[r2SCAN+U] Cs6Fe9O16 [R32] (remark: the magnetic order is undecided): net moment = 0.13 μB per atom
[r2SCAN] monoclinic Al₃NbO₆ [C2/m, #12]: net moment = 0.00 μB per atom
[HSE06] trigonal CuFeO₂ [P3₂21, #154]: net moment = 0.00 μB per atom [measured: CuFeO2 (delafossite, rhombohedral, R-3m): saturation moment per atom = 1.25 μB (powder, in a saturating field, 8 K, pulsed-field magnetization)]
[r2SCAN+rVV10] triclinic YZn₃GaBi₄ [P1, #1]: net moment = 0.00 μB per atom